Computed values

AlSn2TaO6 (Fm-3m, #225)
functional: DFT (r2SCAN)
direction-averaged hole mass m_h (harmonic mean): 0.390 m0
optical transition energy (median): 5.746 eV

Mg2Ge3 (C2/m, #12)
functional: TM
mean density of states in a window of roughly ±0.2 eV centred on E_F: 0.442 states/eV per atom

V4Mn (I4/m, #87)
functional: DFT (PBEsol)
mean density of states in a window of roughly ±0.2 eV centred on E_F: 1.064 states/eV per atom
modulus of rigidity (Hill average): 61.00 GPa
polycrystalline Young's modulus (Hill): 167.5 GPa
elastic constant C11: 307.4 GPa
elastic constant C12: 188.9 GPa
elastic constant C13: 156.5 GPa

CoGaGe (P4/nmm), +2.4% biaxial strain in the (001) plane, other dimensions held
functional: rSCAN
mean density of states in a window of roughly ±0.2 eV centred on E_F: 0.326 states/eV per atom
degree of spin polarisation around E_F: 7.12 %
maximum local spin moment: 0.773 μ_B

LiS (P63/mmc), +1.5% biaxial strain in the (0001) plane
functional: DFT (PBEsol)
direction-averaged hole mass m_h (harmonic mean): 0.790 m0
strain energy per atom: 1.995 meV per atom
average of the two in-plane principal stresses (tension taken as positive): 1.503 GPa

MgMnZn (P4/nmm, #129)
functional: hybrid DFT (HSE06)
mean density of states in a window of roughly ±0.2 eV centred on E_F: 0.472 states/eV per atom

BaZrO3 (I4/mcm, #140)
functional: N12
computed minimum vertical band gap: 3.310 eV
measured: BaZrO3 (cubic perovskite, Pm-3m): smallest direct gap = 5.3 eV (Γ-Γ)

MgScBi (P4/nmm, #129)
functional: DFT (PBEsol)
ΔE_f: -0.43 eV atom⁻¹

ordered Zr1.5Ti0.5CPb (P3m1, #156)
functional: DFT (PBEsol)
lowest zone-centre optic mode frequency (negative when imaginary): 44.18 cm-1

C4H5N3O2 (P1, #1), +1.5% axial strain in the [100] direction
functional: DSH
computed minimum vertical band gap: 5.103 eV

Cs3NbSe2Te2 (Fmm2)
functional: PET-OMat-S (machine-learned potential)
ΔE_f: -1.01 eV atom⁻¹

LaTiNO2 (Pmma, #51)
functional: DFT (PBEsol)
ΔE_f: -2.81 eV atom⁻¹

MoPt2 (P6/mmm)
functional: DFT (r2SCAN)
volume per atom: 15.4 Å^3/atom
measured: MoPt2 (Immm): volume = 15.06 Å³/atom (diffraction)

Hf2Nb3CrN6 (P3m1)
functional: hybrid DFT (HSE06)
remark: doubtful: it includes the strain energy of another functional's geometry
ΔE_f: -1.19 eV atom⁻¹

V2Ni3Pd3 (Fmmm), on the lattice of V2Pd3Au3
functional: DFT (r2SCAN)
remark: doubtful
net spin moment: 0.35 μB per atom

As5P, nanosheet, isotropic in-plane strain of +0.75%
functional: hybrid DFT (HSE06)
computed minimum vertical band gap: 0.919 eV

Ti2BiAs (R-3m, #166)
functional: DFT-LDA
volume per atom: 19.0 Å^3/atom

In4NAs3 (P3m1, #156)
functional: DFT (r2SCAN)
Debye temperature from elastic constants: 239.9 K

BaAs3 (P2_1/c, #14)
functional: SevenNet-0 (machine-learned potential)
volume per atom: 28.4 Å^3/atom

ZnB2O4 (I4/m, #87)
functional: DFT (r2SCAN)
electron effective mass m*: 0.63 m0

NiAs-type TiSe (P63/mmc), at 3 GPa
functional: DFT (PBEsol)
mean density of states in a window of roughly ±0.2 eV centred on E_F: 0.527 states/eV per atom
⟨v_F⟩: 2.540 10⁵ m/s

Cd3SeTe2 (I4/mmm), at 3 GPa
functional: DFT (r2SCAN)
mean density of states in a window of roughly ±0.2 eV centred on E_F: 0.288 states/eV per atom

WNb2S4Se2 (P-6m2, #187)
functional: rev-vdW-DF2
ΔE_f: -0.99 eV atom⁻¹

Ni7GeAs2 (I4/mmm)
functional: MS-B86bl
volume per atom: 12.3 Å^3/atom